1. Sr$_{3}$CdF$_{8}$ (No. 221): r2SCAN+rVV10 hole self-trapping energy 1.49 eV, depth of the self-trapped hole's level 4.39 eV
2. GaP with 1.5×10¹³ cm⁻³ Mg at +0.5% strain: VASP (r2SCAN) binding energy 45.5 meV, freeze-out temperature 53.5 K
3. La$_{2}$ThAl$_{4}$ (No. 71): DFT-r2SCAN density 5.42 g/cm³, energy above competing phases 37 meV/atom, cohesive energy 4.47 eV/atom, states at Fermi level 0.67 per eV per atom
4. BaPdSb (No. 194): DFT-r2SCAN volume 30 Å³ per atom
5. ScZr$_{2}$Po$_{4}$Te$_{2}$ (No. 12): r2SCAN+rVV10 density 7.54 g/cm³, energy above competing phases 31 meV/atom, cohesive energy 4.34 eV/atom, states at Fermi level 0.26 per eV per atom
6. TiIrGe (Pnma), (201) surface: DFT-r2SCAN (remark: perhaps lowered by a distortion) surface energy 1.9 J/m²
7. silicon grown at 1200 °C under a hydrogen partial pressure of 10^−3 bar with gallium and tin concentrations of 10^17.5 and 10^20 cm⁻³ respectively: VASP (PBEsol with hybrid band edges) log10 of the holes per cm³ 17.44
8. HfPd$_{3}$ (No. 221): DFT-r2SCAN volume 16 Å³ per atom [measured: HfPd3 (P63/mmc): volume = 15.57 Å³/atom (diffraction)]